Computed values

Calculations on cubic LiNbOsSn (No. 216) with rev-vdW-DF2 yield a lowest optical phonon at the zone centre (negative if imaginary) of 165.9 cm⁻¹. With DFT-r2SCAN, we obtain for ZrPd2Al (Fm-3m) (on the lattice of ZrPd2In) (remark: without LO-TO splitting) a top optical phonon of 205 cm⁻¹. With DFT-r2SCAN, we obtain for tetragonal ZrHfSn (No. 129) an energy of formation of -0.46 eV per atom. Calculations on orthorhombic SiGe (No. 25) with DFT-PBEsol yield a calculated band gap of 0.44 eV. When Si0.5Ge0.5 (alloy, amorphous) is measured, the optical gap is 1.45 eV (film, hydrogenated a-Si,Ge:H, about 50 at.% Ge, glow discharge, Tauc plot). With DFT-PBEsol, we obtain for trigonal Zn2STe (No. 156) ((11-20) biaxial strain, ε = +1.2%) a volume of 23.8 Å³ per atom. Calculations on Au2Ag3 (C2/m) with HSE12s (remark: without LO-TO splitting) yield a top optical phonon of 142 cm⁻¹. Calculations on ZrAgCu (P-6m2) with DFT-r2SCAN yield a density of states within about 0.2 eV of the Fermi level of 0.648 states/eV per atom, a mean Fermi velocity of 4.681 10⁵ m/s, a Drude plasma energy (mean over directions) of 4.949 eV, a Drude plasma energy (in the basal plane) of 4.585 eV, a Drude plasma energy (along c) of 5.606 eV and a resistivity times mean free path, ρλ (mean over directions) of 10.72 10⁻¹⁶ Ω m². With GW (G₀W₀@HSE06), we obtain for VInF3 (Pm-3m) a calculated band gap of 3.11 eV. Calculations on trigonal TiNbSiC (No. 164) with PET-OMat-S (machine-learned potential) yield a lowest optical phonon at the zone centre (negative if imaginary) of 106.1 cm⁻¹. Calculations on trigonal Ag2CrO2 (No. 164) with DFT-PBEsol yield a net moment of 0.54 μB per atom. With DFT-HSE06, we obtain for HfSnS2Se2 (C2/m) a calculated band gap of 0.46 eV. With WC, we obtain for wurtzite ZnS (P63mc) a volume of 19.6 Å³ per atom. In experiments on ZnS (P63mc), the volume is 19.81 Å³/atom (diffraction). With r²SCAN+D3(BJ)-ATM, we obtain for rhombohedral MgSiS3 (No. 148) a volume of 17.6 Å³ per atom. With OFR2, we obtain for tetragonal RuRh2Pt (No. 139) (remark: doubtful: it includes the strain energy of another functional's geometry) an energy of formation of -0.01 eV per atom. With DFT-r2SCAN, we obtain for Sn5Si2C (P3m1) a lowest optical phonon at the zone centre (negative if imaginary) of 34.48 cm⁻¹. Calculations on Sn3SiGe4 (Amm2) with DFT-PBEsol (remark: without LO-TO splitting) yield a top optical phonon of 332 cm⁻¹.